Relaxed structures from a DFT study of Fe on Li's site in LiTaO3 (R3c)

They can include metastable forms and reference structures, such as a clean host or a free molecule. Learned potentials proposed many of the starting structures, and made any amorphous part.

A periodic cell (FeLi15O48Ta16, charge +1, atomic moments summing to 3.9 μB), relaxed in r2SCAN with forces of up to 0.29 eV/Å left:
80
Lattice="5.1374 -8.8982 0 -5.1374 -8.8982 0 -5.1374 -2.9661 -9.201" pbc="T T T"
Li -7.683 -16.293 -9.174
Li -2.589 -16.304 -9.172
Li -5.128 -11.889 -9.177
Fe 0.003 -11.859 -8.995
Ta -5.137 -14.831 -8.477
Ta -7.636 -10.349 -8.491
Ta -2.633 -10.339 -8.49
Ta -5.143 -6.01 -8.493
O -4.2 -19.476 -7.539
O -4.123 -16.149 -7.521
O -6.786 -15.045 -7.524
O -1.644 -15.034 -7.519
O -4.496 -13.29 -7.527
O -6.704 -11.703 -7.517
O -1.577 -11.694 -7.539
O -4.232 -10.573 -7.517
O -7.038 -8.839 -7.519
O -1.918 -8.85 -7.524
O -4.134 -7.275 -7.514
O -4.49 -4.414 -7.548
Li -5.129 -17.775 -6.876
Li -2.583 -13.352 -6.882
Li -2.557 -4.462 -6.884
Li -5.136 -8.896 -6.803
Ta -2.57 -16.309 -6.17
Ta -5.14 -11.874 -6.171
Ta 0 -11.867 -6.152
Ta -2.559 -7.418 -6.169
O -3.575 -17.637 -5.226
O -3.213 -14.776 -5.22
O -6.142 -13.192 -5.217
O -0.998 -13.193 -5.217
O -3.489 -12.073 -5.221
O -5.774 -10.331 -5.224
O -0.649 -10.334 -5.217
O -3.571 -8.735 -5.22
O -6.06 -7.623 -5.218
O -0.915 -7.621 -5.214
O -3.207 -5.878 -5.229
O -3.489 -3.164 -5.214
Li -2.555 -19.26 -4.573
Li -2.587 -10.381 -4.573
Li -5.122 -5.948 -4.577
Li 0.004 -5.931 -4.595
Ta -2.563 -13.353 -3.884
Ta -5.137 -8.9 -3.875
Ta -0.007 -8.899 -3.883
Ta -2.567 -4.442 -3.884
O -1.651 -18.008 -2.93
O -1.571 -14.669 -2.906
O -4.216 -13.552 -2.92
O 0.924 -13.553 -2.92
O -1.921 -11.816 -2.922
O -4.123 -10.221 -2.927
O 1.004 -10.217 -2.917
O -1.641 -9.098 -2.907
O -4.491 -7.359 -2.931
O 0.651 -7.364 -2.923
O -1.565 -5.773 -2.92
O -1.918 -2.922 -2.914
Li -5.122 -11.855 -2.303
Li 0.003 -11.863 -2.266
Li -2.577 -7.403 -2.309
Li 2.572 -7.43 -2.302
Ta 0.017 -14.815 -1.596
Ta -2.559 -10.405 -1.595
Ta 2.55 -10.382 -1.595
Ta 0.001 -5.934 -1.62
O -0.972 -16.17 -0.612
O -0.633 -13.299 -0.622
O -3.581 -11.709 -0.626
O 1.568 -11.699 -0.618
O -0.925 -10.591 -0.617
O -3.237 -8.867 -0.612
O 1.934 -8.838 -0.63
O -0.992 -7.265 -0.63
O -3.482 -6.146 -0.623
O 1.65 -6.125 -0.624
O -0.654 -4.402 -0.632
O -0.919 -1.658 -0.61

A periodic cell (FeLi15O48Ta16, charge +3, atomic moments summing to 2 μB), relaxed in r2SCAN with forces of up to 0.12 eV/Å left:
80
Lattice="5.1374 -8.8982 0 -5.1374 -8.8982 0 -5.1374 -2.9661 -9.201" pbc="T T T"
Li -7.667 -16.266 -9.17
Li -2.631 -16.302 -9.186
Li -5.111 -11.914 -9.181
Fe 0.032 -11.89 -8.873
Ta -5.138 -14.829 -8.472
Ta -7.606 -10.355 -8.51
Ta -2.621 -10.298 -8.533
Ta -5.179 -6.034 -8.526
O -1.429 -11.728 -7.658
O -4.274 -19.559 -7.62
O -4.525 -4.309 -7.628
O -4.126 -16.15 -7.52
O -6.782 -15.039 -7.516
O -1.653 -15.047 -7.518
O -4.493 -13.292 -7.525
O -6.694 -11.701 -7.522
O -4.154 -10.604 -7.501
O -7.083 -8.88 -7.498
O -1.924 -8.837 -7.526
O -4.142 -7.212 -7.501
Li -5.145 -17.776 -6.944
Li -2.574 -13.359 -6.945
Li -7.676 -13.345 -6.925
Li -5.122 -8.899 -6.766
Ta -2.595 -16.317 -6.162
Ta -5.119 -11.886 -6.166
Ta -2.557 -7.393 -6.163
Ta 0.013 -11.86 -6.043
O -3.61 -17.645 -5.219
O -3.219 -14.788 -5.191
O -6.131 -13.175 -5.188
O -0.967 -13.221 -5.198
O -3.463 -12.094 -5.214
O -5.75 -10.33 -5.244
O -0.697 -10.346 -5.193
O -3.58 -8.71 -5.233
O -6.079 -7.634 -5.227
O -0.932 -7.617 -5.181
O -3.198 -5.841 -5.223
O -3.47 -3.117 -5.184
Li -5.144 -14.824 -4.634
Li -2.642 -10.37 -4.597
Li -7.659 -10.321 -4.588
Li -5.102 -5.988 -4.586
Ta -2.575 -13.393 -3.879
Ta -5.139 -8.896 -3.888
Ta -0.031 -8.882 -3.867
Ta -2.543 -4.435 -3.863
O -1.657 -18.013 -2.951
O -4.115 -10.222 -2.951
O -4.497 -7.35 -2.951
O -1.575 -14.681 -2.874
O -4.214 -13.559 -2.899
O 0.949 -13.561 -2.886
O -1.929 -11.832 -2.892
O 0.993 -10.202 -2.889
O -1.658 -9.078 -2.857
O 0.645 -7.366 -2.898
O -1.55 -5.77 -2.904
O -1.901 -2.916 -2.869
Li -2.566 -16.347 -2.379
Li -5.104 -11.851 -2.402
Li -2.595 -7.376 -2.395
Li 0.011 -11.872 -2.233
Ta 0.038 -14.827 -1.595
Ta -2.568 -10.461 -1.631
Ta 2.533 -10.349 -1.609
Ta 0.002 -5.94 -1.632
O -0.859 -16.289 -0.56
O -0.616 -13.321 -0.612
O -3.607 -11.716 -0.634
O 1.577 -11.664 -0.607
O -0.968 -10.587 -0.6
O 1.938 -8.811 -0.637
O -1 -7.292 -0.628
O -3.456 -6.168 -0.635
O 1.671 -6.112 -0.625
O -0.677 -4.397 -0.627
O -3.478 -8.916 -0.534
O -0.869 -1.492 -0.549

A periodic cell (FeLi15O48Ta16, charge +3, atomic moments summing to 3.9 μB), relaxed in r2SCAN:
80
Lattice="5.1374 -8.8982 0 -5.1374 -8.8982 0 -5.1374 -2.9661 -9.201" pbc="T T T"
Li -7.665 -16.264 -9.175
Li -2.626 -16.284 -9.177
Li -5.14 -11.91 -9.187
Fe -0.004 -11.873 -8.966
Ta -5.135 -14.828 -8.466
Ta -7.63 -10.329 -8.46
Ta -2.643 -10.297 -8.525
Ta -5.184 -6.047 -8.527
O -1.43 -11.709 -7.667
O -4.537 -4.289 -7.662
O -4.198 -19.496 -7.505
O -4.118 -16.146 -7.517
O -6.785 -15.045 -7.52
O -1.65 -15.035 -7.51
O -4.483 -13.294 -7.522
O -6.681 -11.698 -7.526
O -4.165 -10.592 -7.494
O -7.037 -8.85 -7.491
O -1.915 -8.847 -7.53
O -4.141 -7.223 -7.502
Li -7.69 -13.347 -6.969
Li -5.131 -17.771 -6.903
Li -2.561 -13.361 -6.927
Li -5.12 -8.887 -6.762
Ta -2.588 -16.313 -6.156
Ta -5.123 -11.886 -6.165
Ta -2.557 -7.398 -6.166
Ta 0.021 -11.84 -6.062
O -3.606 -17.634 -5.213
O -3.214 -14.785 -5.186
O -6.126 -13.194 -5.197
O -0.974 -13.202 -5.212
O -3.468 -12.089 -5.21
O -5.753 -10.336 -5.237
O -0.705 -10.341 -5.191
O -3.582 -8.718 -5.236
O -6.075 -7.628 -5.214
O -0.93 -7.619 -5.189
O -3.207 -5.852 -5.23
O -3.471 -3.14 -5.188
Li -5.133 -14.84 -4.622
Li -2.642 -10.368 -4.61
Li -7.667 -10.328 -4.586
Li -5.115 -5.977 -4.61
Ta -2.579 -13.389 -3.877
Ta -5.139 -8.895 -3.884
Ta -0.035 -8.886 -3.868
Ta -2.521 -4.443 -3.888
O -1.658 -18.019 -2.947
O -1.568 -14.682 -2.872
O -4.211 -13.56 -2.896
O 0.949 -13.554 -2.893
O -1.924 -11.83 -2.887
O -4.12 -10.222 -2.94
O 0.984 -10.214 -2.907
O -1.659 -9.079 -2.854
O -4.488 -7.355 -2.941
O 0.643 -7.369 -2.902
O -1.553 -5.778 -2.907
O -1.914 -2.925 -2.895
Li -2.575 -16.348 -2.396
Li -2.585 -7.39 -2.353
Li -5.127 -11.845 -2.341
Li 0.017 -11.86 -2.241
Ta 0.072 -14.784 -1.63
Ta -2.566 -10.461 -1.632
Ta 2.523 -10.365 -1.613
Ta -0.01 -5.959 -1.625
O -0.825 -16.325 -0.561
O -0.622 -13.331 -0.607
O -3.605 -11.712 -0.627
O 1.548 -11.68 -0.625
O -0.973 -10.585 -0.588
O -3.466 -8.889 -0.55
O 1.948 -8.819 -0.635
O -1.012 -7.282 -0.624
O -3.465 -6.158 -0.613
O 1.679 -6.122 -0.632
O -0.673 -4.411 -0.623
O -0.91 -1.605 -0.599

A periodic cell (FeLi15O48Ta16, charge -1, atomic moments summing to 2.2 μB), relaxed in r2SCAN with forces of up to 0.38 eV/Å left:
80
Lattice="5.1374 -8.8982 0 -5.1374 -8.8982 0 -5.1374 -2.9661 -9.201" pbc="T T T"
Li -5.147 -11.83 -9.172
Li -7.667 -7.42 -9.175
Li -2.586 -7.438 -9.183
Fe 0.006 -11.862 -8.801
Ta -5.137 -14.829 -8.509
Ta -7.776 -10.414 -8.506
Ta -2.516 -10.428 -8.502
Ta -5.124 -5.855 -8.5
O -4.123 -16.128 -7.531
O -6.77 -15.059 -7.534
O -1.619 -15.004 -7.522
O -4.513 -13.297 -7.538
O -6.739 -11.696 -7.521
O -4.223 -10.606 -7.536
O -1.908 -8.887 -7.523
O -7.082 -8.836 -7.526
O -4.114 -7.247 -7.523
O -4.269 -19.346 -7.425
O -1.655 -11.81 -7.428
O -4.334 -4.43 -7.427
Li -5.139 -8.898 -6.968
Li -7.622 -13.365 -6.813
Li -2.619 -13.4 -6.819
Li -0.018 -8.817 -6.816
Ta -2.538 -16.342 -6.221
Ta -5.128 -11.832 -6.216
Ta -2.603 -7.428 -6.219
Ta 0.004 -11.868 -6.145
O -3.568 -17.608 -5.214
O -3.206 -14.776 -5.248
O -6.146 -13.185 -5.249
O -0.989 -13.213 -5.179
O -3.513 -12.076 -5.214
O -5.792 -10.322 -5.234
O -0.668 -10.335 -5.174
O -3.572 -8.755 -5.228
O -6.045 -7.611 -5.223
O -0.921 -7.631 -5.242
O -3.186 -5.898 -5.215
O -3.47 -3.147 -5.176
Li -2.574 -10.398 -4.58
Li 2.562 -10.357 -4.588
Li -5.11 -5.93 -4.585
Li 0.003 -5.931 -4.575
Ta -2.571 -13.378 -3.903
Ta -5.137 -8.898 -3.899
Ta -0.021 -8.884 -3.9
Ta -2.547 -4.436 -3.899
O -1.652 -17.987 -2.938
O -1.569 -14.685 -2.917
O -4.207 -13.565 -2.918
O 0.931 -13.556 -2.935
O -1.928 -11.822 -2.937
O -4.144 -10.235 -2.938
O 1.005 -10.214 -2.932
O -1.658 -9.092 -2.919
O -4.472 -7.369 -2.94
O 0.635 -7.368 -2.921
O -1.554 -5.756 -2.919
O -1.9 -2.913 -2.919
Li -0.001 -11.863 -2.318
Li -2.538 -7.392 -2.286
Li 2.54 -7.403 -2.28
Li 0.011 -2.996 -2.28
Ta 0.021 -14.822 -1.613
Ta -2.567 -10.408 -1.618
Ta 2.55 -10.372 -1.615
Ta 0.001 -5.936 -1.55
O -0.986 -16.149 -0.65
O -3.216 -8.865 -0.656
O -0.642 -13.302 -0.64
O -3.569 -11.728 -0.641
O 1.575 -11.704 -0.636
O -0.926 -10.584 -0.633
O 1.904 -8.841 -0.644
O -1.014 -7.245 -0.614
O -3.472 -6.12 -0.638
O 1.649 -6.149 -0.613
O -0.625 -4.398 -0.609
O -0.93 -1.675 -0.647

A periodic cell (FeLi15O48Ta16, atomic moments summing to 3 μB), relaxed in r2SCAN with forces of up to 0.19 eV/Å left:
80
Lattice="5.1374 -8.8982 0 -5.1374 -8.8982 0 -5.1374 -2.9661 -9.201" pbc="T T T"
Li -5.144 -11.865 -9.177
Li -7.696 -7.429 -9.174
Li -2.572 -7.412 -9.172
Fe -5 -2.961 -8.9
Ta -5.139 -14.828 -8.494
Ta -7.72 -10.396 -8.495
Ta -2.599 -10.373 -8.488
Ta -5.129 -5.925 -8.506
O -4.125 -16.135 -7.529
O -6.779 -15.043 -7.525
O -1.628 -15.018 -7.525
O -4.503 -13.289 -7.536
O -6.729 -11.715 -7.519
O -1.59 -11.722 -7.515
O -4.228 -10.587 -7.525
O -1.92 -8.859 -7.525
O -7.06 -8.833 -7.53
O -4.122 -7.259 -7.53
O -4.433 -4.427 -7.464
O -4.221 -19.374 -7.429
Li -2.586 -13.362 -6.859
Li -5.148 -8.89 -6.89
Li -0.015 -8.828 -6.84
Li -2.532 -4.469 -6.829
Ta -2.552 -16.331 -6.209
Ta -5.148 -11.87 -6.183
Ta 0.005 -11.842 -6.154
Ta -2.584 -7.419 -6.193
O -3.574 -17.617 -5.219
O -3.205 -14.777 -5.239
O -6.146 -13.194 -5.226
O -1.003 -13.188 -5.205
O -3.505 -12.075 -5.222
O -5.786 -10.331 -5.234
O -0.676 -10.33 -5.185
O -3.575 -8.742 -5.227
O -6.053 -7.619 -5.224
O -0.922 -7.622 -5.233
O -3.203 -5.884 -5.221
O -3.485 -3.157 -5.183
Li -2.589 -10.389 -4.579
Li 2.57 -10.36 -4.577
Li -5.125 -5.932 -4.586
Li 0.006 -5.936 -4.582
Ta -2.569 -13.375 -3.905
Ta -5.139 -8.898 -3.889
Ta -0.013 -8.892 -3.894
Ta -2.571 -4.445 -3.878
O -1.654 -18.005 -2.939
O -1.577 -14.684 -2.907
O -4.212 -13.555 -2.925
O 0.922 -13.561 -2.918
O -1.92 -11.822 -2.938
O -4.133 -10.231 -2.94
O 1.005 -10.212 -2.926
O -1.648 -9.093 -2.919
O -4.493 -7.367 -2.933
O 0.641 -7.363 -2.924
O -1.565 -5.771 -2.909
O -1.912 -2.924 -2.914
Li 0.007 -11.864 -2.296
Li -2.569 -7.408 -2.283
Li 2.543 -7.428 -2.305
Li 0.01 -2.977 -2.294
Ta -0.002 -14.832 -1.59
Ta -2.553 -10.419 -1.629
Ta 2.556 -10.379 -1.599
Ta -0.002 -5.936 -1.586
O -3.192 -8.843 -0.681
O -0.958 -16.183 -0.6
O -0.648 -13.305 -0.625
O -3.567 -11.721 -0.635
O 1.564 -11.702 -0.629
O -0.924 -10.591 -0.631
O 1.929 -8.839 -0.635
O -0.984 -7.242 -0.6
O -3.493 -6.146 -0.628
O 1.666 -6.142 -0.626
O -0.635 -4.404 -0.62
O -0.925 -1.686 -0.635

A periodic cell (FeLi15O48Ta16, charge +2, atomic moments summing to 4.8 μB), relaxed in r2SCAN with forces of up to 0.45 eV/Å left:
80
Lattice="5.1374 -8.8982 0 -5.1374 -8.8982 0 -5.1374 -2.9661 -9.201" pbc="T T T"
Li -7.673 -16.293 -9.168
Li -2.605 -16.299 -9.176
Li -5.123 -11.899 -9.176
Fe 0.009 -11.868 -9.085
Ta -5.137 -14.829 -8.463
Ta -7.621 -10.35 -8.489
Ta -2.638 -10.327 -8.485
Ta -5.153 -6.022 -8.493
O -4.23 -19.54 -7.59
O -1.514 -11.689 -7.583
O -4.532 -4.359 -7.594
O -4.126 -16.154 -7.519
O -6.787 -15.037 -7.517
O -1.651 -15.041 -7.52
O -4.489 -13.288 -7.525
O -6.696 -11.706 -7.518
O -4.211 -10.58 -7.5
O -7.055 -8.858 -7.501
O -1.92 -8.839 -7.529
O -4.137 -7.253 -7.501
Li -5.129 -17.795 -6.919
Li -7.708 -13.346 -6.905
Li -2.567 -13.338 -6.912
Li -5.133 -8.897 -6.777
Ta -2.581 -16.309 -6.161
Ta -5.134 -11.883 -6.16
Ta -2.555 -7.408 -6.161
Ta 0.001 -11.868 -6.101
O -3.585 -17.643 -5.221
O -3.219 -14.781 -5.202
O -6.134 -13.193 -5.2
O -0.99 -13.208 -5.211
O -3.478 -12.081 -5.217
O -5.766 -10.333 -5.227
O -0.662 -10.333 -5.215
O -3.573 -8.727 -5.225
O -6.066 -7.626 -5.221
O -0.918 -7.614 -5.199
O -3.205 -5.866 -5.224
O -3.479 -3.155 -5.212
Li -7.679 -10.352 -4.584
Li -2.605 -10.375 -4.581
Li -5.117 -5.965 -4.579
Li 0 -5.928 -4.599
Ta -2.574 -13.372 -3.879
Ta -5.138 -8.897 -3.881
Ta -0.015 -8.881 -3.882
Ta -2.547 -4.445 -3.879
O -1.649 -18.007 -2.928
O -1.57 -14.673 -2.891
O -4.217 -13.555 -2.908
O 0.931 -13.548 -2.908
O -1.922 -11.825 -2.911
O -4.123 -10.218 -2.929
O 0.997 -10.214 -2.908
O -1.644 -9.098 -2.893
O -4.493 -7.358 -2.932
O 0.646 -7.364 -2.909
O -1.562 -5.77 -2.907
O -1.915 -2.917 -2.901
Li -2.565 -16.329 -2.311
Li -5.122 -11.851 -2.33
Li 0.001 -11.863 -2.252
Li -2.583 -7.407 -2.316
Ta 0.041 -14.793 -1.612
Ta -2.55 -10.439 -1.616
Ta 2.517 -10.372 -1.614
Ta 0.003 -5.935 -1.61
O -0.922 -16.227 -0.6
O -0.628 -13.306 -0.616
O -3.585 -11.704 -0.62
O 1.57 -11.688 -0.612
O -0.935 -10.592 -0.61
O -3.312 -8.881 -0.607
O 1.94 -8.83 -0.627
O -1 -7.275 -0.627
O -3.479 -6.151 -0.618
O 1.662 -6.127 -0.623
O -0.658 -4.394 -0.628
O -0.899 -1.588 -0.601

A periodic cell (FeLi15O48Ta16, charge +4, atomic moments summing to 2.9 μB), relaxed in r2SCAN:
80
Lattice="5.1374 -8.8982 0 -5.1374 -8.8982 0 -5.1374 -2.9661 -9.201" pbc="T T T"
Li -7.654 -16.265 -9.175
Li -2.635 -16.288 -9.181
Li -5.117 -11.93 -9.187
Fe 0.006 -11.867 -8.897
Ta -5.138 -14.827 -8.465
Ta -7.586 -10.352 -8.516
Ta -2.65 -10.294 -8.511
Ta -5.169 -6.05 -8.519
O -4.287 -19.586 -7.638
O -1.442 -11.719 -7.636
O -4.539 -4.29 -7.639
O -4.121 -16.147 -7.52
O -6.785 -15.042 -7.518
O -1.648 -15.041 -7.519
O -4.494 -13.286 -7.525
O -6.697 -11.704 -7.517
O -4.171 -10.59 -7.49
O -7.083 -8.885 -7.492
O -1.916 -8.841 -7.527
O -4.145 -7.22 -7.498
Li -5.143 -17.767 -6.942
Li -2.581 -13.37 -6.947
Li -7.675 -13.346 -6.937
Li -5.131 -8.895 -6.749
Ta -2.594 -16.319 -6.163
Ta -5.118 -11.889 -6.16
Ta -2.558 -7.389 -6.161
Ta 0 -11.866 -6.024
O -3.618 -17.647 -5.222
O -3.217 -14.795 -5.183
O -6.128 -13.183 -5.183
O -0.962 -13.235 -5.184
O -3.461 -12.105 -5.21
O -5.746 -10.336 -5.236
O -0.702 -10.347 -5.186
O -3.581 -8.707 -5.235
O -6.079 -7.642 -5.23
O -0.932 -7.612 -5.178
O -3.195 -5.839 -5.22
O -3.47 -3.115 -5.184
Li -5.139 -14.828 -4.637
Li -2.652 -10.37 -4.615
Li -7.654 -10.313 -4.612
Li -5.1 -6.007 -4.61
Ta -2.576 -13.411 -3.878
Ta -5.138 -8.897 -3.887
Ta -0.043 -8.864 -3.878
Ta -2.517 -4.426 -3.875
O -1.659 -18.012 -2.952
O -4.113 -10.224 -2.951
O -4.492 -7.347 -2.953
O -1.577 -14.697 -2.852
O -4.212 -13.563 -2.894
O 0.951 -13.546 -2.881
O -1.925 -11.845 -2.886
O 0.986 -10.201 -2.884
O -1.658 -9.082 -2.853
O 0.635 -7.364 -2.897
O -1.554 -5.762 -2.897
O -1.893 -2.913 -2.86
Li -2.583 -16.351 -2.4
Li -5.097 -11.854 -2.413
Li -2.588 -7.379 -2.413
Li 0.006 -11.863 -2.225
Ta 0.077 -14.785 -1.639
Ta -2.562 -10.478 -1.649
Ta 2.493 -10.339 -1.641
Ta 0.004 -5.933 -1.63
O -0.607 -13.333 -0.606
O -3.618 -11.706 -0.629
O 1.582 -11.653 -0.603
O -0.971 -10.596 -0.599
O 1.955 -8.8 -0.635
O -0.998 -7.293 -0.629
O -3.463 -6.179 -0.626
O 1.676 -6.117 -0.622
O -0.678 -4.386 -0.63
O -0.802 -16.37 -0.532
O -3.501 -8.912 -0.536
O -0.834 -1.417 -0.532

A periodic cell (FeLi15O48Ta16, charge -1, atomic moments summing to 2.2 μB), relaxed in r2SCAN with forces of up to 0.36 eV/Å left:
80
Lattice="5.1374 -8.8982 0 -5.1374 -8.8982 0 -5.1374 -2.9661 -9.201" pbc="T T T"
Li -5.182 -11.839 -9.178
Li -7.677 -7.435 -9.168
Li -2.583 -7.442 -9.185
Fe 0.179 -11.72 -8.789
Ta -5.152 -14.83 -8.509
Ta -7.842 -10.437 -8.526
Ta -2.574 -10.4 -8.487
Ta -5.133 -5.906 -8.504
O -4.524 -13.286 -7.552
O -4.145 -16.12 -7.52
O -6.791 -15.053 -7.534
O -1.634 -15.024 -7.53
O -6.759 -11.702 -7.522
O -1.625 -11.747 -7.482
O -4.25 -10.584 -7.547
O -1.935 -8.865 -7.53
O -7.108 -8.841 -7.515
O -4.136 -7.271 -7.534
O -4.316 -19.253 -7.38
O -4.399 -4.468 -7.446
Li -5.184 -8.909 -6.966
Li -2.606 -13.376 -6.831
Li -0.065 -8.765 -6.801
Li -2.521 -4.471 -6.826
Ta -2.55 -16.363 -6.231
Ta -5.17 -11.853 -6.218
Ta 0.011 -11.852 -6.166
Ta -2.607 -7.423 -6.201
O -3.221 -14.784 -5.253
O -3.581 -17.611 -5.196
O -6.157 -13.195 -5.247
O -1.02 -13.198 -5.219
O -3.527 -12.078 -5.242
O -5.801 -10.327 -5.235
O -0.686 -10.345 -5.154
O -3.578 -8.75 -5.225
O -6.056 -7.616 -5.219
O -0.939 -7.633 -5.241
O -3.214 -5.889 -5.226
O -3.468 -3.149 -5.199
Li -0.01 -14.811 -4.587
Li -2.589 -10.413 -4.593
Li 2.555 -10.36 -4.572
Li -0.003 -5.942 -4.571
Ta -2.591 -13.392 -3.929
Ta -5.149 -8.903 -3.9
Ta -0.021 -8.91 -3.896
Ta -2.566 -4.437 -3.893
O -1.929 -11.839 -2.957
O -4.151 -10.251 -2.954
O -1.655 -17.997 -2.929
O -1.565 -14.679 -2.937
O -4.219 -13.57 -2.931
O 0.914 -13.551 -2.945
O 1.007 -10.218 -2.916
O -1.663 -9.102 -2.921
O -4.481 -7.38 -2.925
O 0.619 -7.373 -2.918
O -1.568 -5.765 -2.937
O -1.912 -2.919 -2.914
Li -0.007 -11.872 -2.321
Li -2.548 -7.415 -2.28
Li 2.55 -7.395 -2.257
Li 0.01 -3.005 -2.285
Ta -2.567 -10.44 -1.653
Ta 0.012 -14.838 -1.608
Ta 2.567 -10.377 -1.589
Ta -0.025 -5.952 -1.568
O -3.203 -8.894 -0.698
O -3.464 -6.088 -0.662
O -1.025 -16.136 -0.644
O -0.645 -13.304 -0.639
O -3.582 -11.738 -0.648
O 1.576 -11.704 -0.623
O -0.93 -10.601 -0.647
O 1.912 -8.846 -0.632
O -1.034 -7.245 -0.625
O 1.634 -6.146 -0.626
O -0.648 -4.399 -0.625
O -0.917 -1.659 -0.615

A periodic cell (FeLi37O114Ta38, charge +1, atomic moments summing to 3.9 μB), relaxed in r2SCAN:
190
Lattice="7.706 10.3812 4.6005 12.8434 -1.483 -4.6005 -5.1374 11.8642 -4.6005" pbc="T T T"
Fe 7.707 10.386 -9.036
O 8.351 8.935 -7.56
O 6.125 10.548 -7.553
O 8.639 11.666 -7.554
Li 5.127 8.893 -6.876
Li 10.28 8.89 -6.877
Li 7.708 13.358 -6.874
Ta 10.288 5.926 -6.173
Ta 2.558 10.371 -6.173
Ta 7.705 10.381 -6.163
Ta 10.273 14.842 -6.173
O 12.202 3.013 -5.225
O 9.275 4.608 -5.22
O 6.786 5.723 -5.227
O 11.928 5.726 -5.221
O 4.495 7.465 -5.229
O 9.63 7.464 -5.235
O 1.565 9.053 -5.219
O 6.707 9.057 -5.233
O 11.839 9.058 -5.227
O -0.922 10.173 -5.225
O 4.218 10.176 -5.234
O 9.353 10.177 -5.235
O 1.924 11.911 -5.221
O 7.06 11.911 -5.235
O 12.202 11.914 -5.227
O 4.133 13.507 -5.225
O 9.273 13.505 -5.233
O 6.787 14.622 -5.229
O 11.923 14.625 -5.221
O 9.629 16.365 -5.222
O 11.842 17.958 -5.223
Li 10.28 2.975 -4.571
Li 2.57 7.411 -4.567
Li 7.707 7.411 -4.568
Li 12.847 7.416 -4.567
Li 0.007 11.854 -4.571
Li 5.135 11.864 -4.567
Li 10.278 11.865 -4.568
Li 7.705 16.313 -4.567
Li 12.833 16.31 -4.57
Ta 10.211 0.036 -3.891
Ta 7.712 4.45 -3.884
Ta 12.848 4.447 -3.876
Ta -0.004 8.893 -3.876
Ta 5.131 8.897 -3.88
Ta 10.277 8.892 -3.88
Ta 2.566 13.34 -3.884
Ta -2.506 13.381 -3.892
Ta 7.708 13.352 -3.88
Ta 12.838 13.351 -3.884
Ta 15.41 17.722 -3.892
Ta 10.272 17.8 -3.876
O 8.604 -0.189 -2.922
O 5.779 1.533 -2.928
O 10.919 1.53 -2.929
O 3.57 3.127 -2.926
O 8.709 3.123 -2.925
O 13.856 3.122 -2.927
O 6.056 4.243 -2.926
O 11.198 4.239 -2.926
O 3.213 5.982 -2.928
O 8.35 5.979 -2.927
O 13.489 5.979 -2.924
O 1 7.575 -2.921
O 6.14 7.578 -2.928
O 11.278 7.572 -2.926
O -1.657 8.686 -2.928
O 3.487 8.693 -2.927
O 8.627 8.69 -2.931
O 13.763 8.69 -2.927
O 0.64 10.429 -2.926
O 5.781 10.43 -2.932
O 10.916 10.428 -2.931
O 16.056 10.428 -2.928
O -1.567 12.024 -2.928
O 3.571 12.025 -2.924
O 8.71 12.025 -2.93
O 13.846 12.022 -2.924
O 0.919 13.142 -2.926
O 6.061 13.139 -2.929
O 11.197 13.141 -2.926
O 16.332 13.138 -2.928
O -1.899 14.889 -2.924
O 3.215 14.88 -2.926
O 8.353 14.88 -2.928
O 13.49 14.88 -2.927
O 16.41 16.447 -2.92
O 1.006 16.475 -2.926
O 6.142 16.472 -2.926
O 11.279 16.477 -2.924
O 3.491 17.59 -2.927
O 8.628 17.592 -2.923
O 13.765 17.59 -2.929
O 10.918 19.338 -2.929
Li 7.692 1.493 -2.257
Li 0.001 5.936 -2.269
Li 5.137 5.937 -2.27
Li 10.274 5.929 -2.271
Li 15.407 5.93 -2.269
Li 2.567 10.38 -2.271
Li 7.706 10.38 -2.271
Li 12.838 10.377 -2.27
Li 0.015 14.834 -2.257
Li 5.142 14.826 -2.27
Li 10.275 14.829 -2.271
Li 15.408 14.813 -2.257
Li 7.708 19.274 -2.269
Ta 0.017 2.991 -1.604
Ta 5.147 2.979 -1.596
Ta 10.275 2.964 -1.581
Ta 2.569 7.413 -1.58
Ta 7.706 7.416 -1.583
Ta 12.845 7.414 -1.581
Ta 17.952 7.415 -1.603
Ta 0 11.863 -1.581
Ta 5.14 11.862 -1.583
Ta 10.273 11.861 -1.583
Ta 15.396 11.864 -1.596
Ta 2.577 16.297 -1.597
Ta 7.705 16.312 -1.58
Ta 12.844 16.312 -1.581
Ta 5.152 20.735 -1.603
O 1.901 0.033 -0.627
O 4.136 1.633 -0.635
O 1.654 2.755 -0.63
O 6.782 2.759 -0.626
O 4.492 4.496 -0.625
O 9.629 4.496 -0.626
O 1.565 6.092 -0.624
O 6.701 6.094 -0.626
O 11.841 6.09 -0.626
O 4.216 7.209 -0.624
O 9.354 7.206 -0.626
O 14.493 7.206 -0.626
O 1.925 8.948 -0.628
O 7.065 8.947 -0.628
O 12.201 8.946 -0.625
O 17.339 8.954 -0.631
O 4.134 10.542 -0.624
O 9.271 10.542 -0.626
O 14.413 10.54 -0.623
O 19.575 10.525 -0.622
O 1.649 11.66 -0.626
O 6.786 11.655 -0.627
O 11.923 11.653 -0.628
O 17.069 11.663 -0.636
O 4.498 13.398 -0.628
O 9.634 13.396 -0.626
O 14.772 13.393 -0.627
O 1.568 14.994 -0.625
O 6.705 14.99 -0.622
O 11.844 14.988 -0.624
O 4.216 16.109 -0.624
O 9.356 16.107 -0.627
O 1.916 17.85 -0.637
O 7.064 17.846 -0.626
O 4.129 19.435 -0.629
O 1.651 20.587 -0.625
Li 7.703 4.45 0.026
Li 2.569 4.459 0.03
Li 5.141 8.899 0.021
Li 10.273 8.898 0.021
Li 15.403 8.89 0.029
Li 2.573 13.348 0.026
Li 7.707 13.343 0.021
Li 12.845 13.341 0.026
Li 5.149 17.79 0.03
Ta 5.137 5.932 0.718
Ta 10.273 5.922 0.709
Ta 2.561 10.386 0.709
Ta 7.706 10.38 0.718
Ta 12.842 10.38 0.718
Ta 5.137 14.829 0.718
Ta 10.283 14.833 0.708
O 3.491 5.728 1.679
O 5.782 7.465 1.678
O 10.923 7.46 1.671
O 3.568 9.057 1.675
O 8.712 9.055 1.67
O 13.843 9.057 1.68
O 6.055 10.173 1.67
O 11.194 10.174 1.678
O 8.351 11.916 1.669
O 6.141 13.506 1.681
O 8.628 14.628 1.673
O 5.783 16.36 1.678
Li 7.713 7.418 2.3
Li 5.137 11.855 2.301
Li 10.269 11.868 2.295
